Computed values

formula  space group  system  experiment  functional  remark  result
MgCd2ZnO4  P3m1  -  -  PBEsol  without LO-TO splitting  maximum zone-center phonon frequency (no LO-TO splitting) 594 cm^-1
In3P2Sb  I-4m2  -  -  PBE+D4  -  minimum optical phonon frequency ω_min at the Γ point (imaginary modes negative) 35.74 cm^-1
rock-salt ZrN  Fm-3m  -  shear modulus = 157 GPa (cubic rocksalt), Young's modulus = 510 GPa (fcc), C11 = 471 GPa (295 K, neutron scattering), C12 = 88 GPa (rock salt)  optB88-vdW  -  average DOS within approximately ±0.2 eV of the Fermi level 0.344 states/eV per atom; mean carrier speed at the Fermi energy 9.916 10⁵ m/s; G_VRH 149.4 GPa; Young's modulus (Voigt–Reuss–Hill average) 375.0 GPa; C11 544.9 GPa; C12 110.1 GPa
Cl₃S₂SbSn₂  Cmc2₁, #36  -  -  rev-vdW-DF2  -  volume per atom 28.1 Å3/atom
defect chalcopyrite HgGa2Se4  I-4  -  band gap = 1.95 eV  LDA  -  computed band gap 0.86 eV
ordered Ga₂Sb₀.₅P₂As₀.₅  R3m, #160  -  -  r2SCAN  doubtful: it includes the strain energy of another functional's geometry  ΔEf -0.24 eV atom⁻¹
Mo3WS4Se4  -  sheet  -  PBE  doubtful: it includes the strain energy of another functional's geometry  ΔEf -0.74 eV atom⁻¹
SiSn  F-43m  -  -  optB88-vdW  -  volume per atom 28.4 Å3/atom
O₄SiTi  Pmn2₁, #31  -  -  MACE-MPA-0 (machine-learned potential)  -  G_VRH 144.1 GPa; Young's modulus (Voigt–Reuss–Hill average) 359.4 GPa
HfSe₈Sn₃  R-3m, #166  -  -  MACE-MPA-0 (machine-learned potential)  without LO-TO splitting  maximum zone-center phonon frequency (no LO-TO splitting) 190 cm^-1
TaVS5  I4mm  -  -  PBE  doubtful: it includes the strain energy of another functional's geometry  ΔEf -0.46 eV atom⁻¹
B₂La  P6/mmm, #191  +1.5% (11-20) biaxial strain  -  PET-MAD-S 1.6 (machine-learned potential)  -  strain energy per atom 5.019 meV/atom; avg. in-plane stress (+ = tension) 3.724 GPa
FeMn₆Ni  Pm-3, #200  -  -  PET-OMat-S (machine-learned potential)  -  bulk modulus B 122 GPa
ordered InTe₀.₂₅Se₀.₅S₀.₂₅  P3m1, #156  -  -  PBE+D3(BJ)  -  C33 36.85 GPa; C44 8.31 GPa
ordered WSe₁.₅S₀.₅  -  isolated sheet, both in-plane lattice constants changed by +2%  -  PBEsol  -  ⟨dNN⟩ 2.472 Å; vertical distance between the top and bottom atoms 3.351 Å; shortest bond length from S to its first coordination sphere 2.408 Å; largest S–ligand distance in the first coordination shell 2.417 Å
O₆Pb₂SnTi  Fm-3m, #225  ε_[110] = +1%, uniaxial  -  PET-MAD-S 1.6 (machine-learned potential)  -  volume per atom 12.9 Å3/atom
SiGe  P3m1  -0.75% biaxial strain in the (0001) plane  -  GFN1-xTB (tight binding)  -  strain energy per atom 1.333 meV/atom; avg. in-plane stress (+ = tension) -1.235 GPa
α-quartz O₂Si  -  -  highest zone-centre phonon = 1157 cm⁻¹ (1.5 K, infrared reflectivity fit)  PET-OMat-S+D3(BJ) (machine-learned potential)  without LO-TO splitting  maximum zone-center phonon frequency (no LO-TO splitting) 1128 cm^-1
O₆TeW  P4mm, #99  -  -  HSE06@PBE  -  computed Eg (direct) 2.631 eV
Bi₂Ca₂Zn  Ibam, #72  -  -  PET-OMat-S (machine-learned potential)  -  ΔEf -0.60 eV atom⁻¹
AlGa₂NP₂  P3m1, #156  -  -  PET-OMat-S (machine-learned potential)  -  bulk modulus B 89 GPa
LaBi2FeO6  R3  -  -  PBE  -  maximum atom-resolved spin moment 4.132 μB
eta-carbide CCo₂Mo₄  -  -  -  PBE  -  volume per atom 12.8 Å3/atom
NaMnVF6  P42nm  +1% biaxial strain in the (001) plane  -  PBEsol  -  average DOS within approximately ±0.4 eV of the Fermi level 0.460 states/eV per atom; spin polarization P close to the Fermi level 100 %; maximum atom-resolved spin moment 4.421 μB; strain energy per atom 0.607 meV/atom; avg. in-plane stress (+ = tension) 1.055 GPa
wurtzite AlSb  -  -  AlSb (F-43m): volume = 28.86 Å³/atom (diffraction)  LDA  -  volume per atom 28.8 Å3/atom
Cu₂NiZn  P4/mmm, #123  ε_[001] = +3%, uniaxial  -  PBE  without LO-TO splitting  maximum zone-center phonon frequency (no LO-TO splitting) 244 cm^-1
CGeSiSn  Pmm2, #25  pressure: 16 GPa  -  PBE  -  largest Ge–ligand distance in the first coordination shell 2.600 Å; (V − V0)/V0 -12.82 %
CGe₇Si₈  Amm2, #38  +2% [100] uniaxial strain, lateral dimensions fixed  -  PET-MAD-S 1.6 (machine-learned potential)  -  strain energy per atom 3.782 meV/atom; uniaxial stress (tension positive) 3.027 GPa
ordered PbZr₀.₅Ti₀.₅O₃  R3m, #160  +0.8% (0001) biaxial strain  -  PBEsol  -  CBM effective mass 1.26 m0
3R graphite (C)  -  -2% (0001) biaxial strain  unstrained C (diamond, Fd-3m): highest zone-centre phonon = 1332 cm⁻¹ (single crystal, Raman)  r²SCAN+rVV10  without LO-TO splitting  maximum zone-center phonon frequency (no LO-TO splitting) 1712 cm^-1
AsGa₂N  P3m1, #156  -2.4% (0001) biaxial strain  -  r2SCAN  -  average DOS within approximately ±0.2 eV of the Fermi level 0.130 states/eV per atom
ordered In₀.₅Ga₀.₅As  R-3m, #166  -  -  CHGNet 0.3.0 (machine-learned potential)  -  volume per atom 22.1 Å3/atom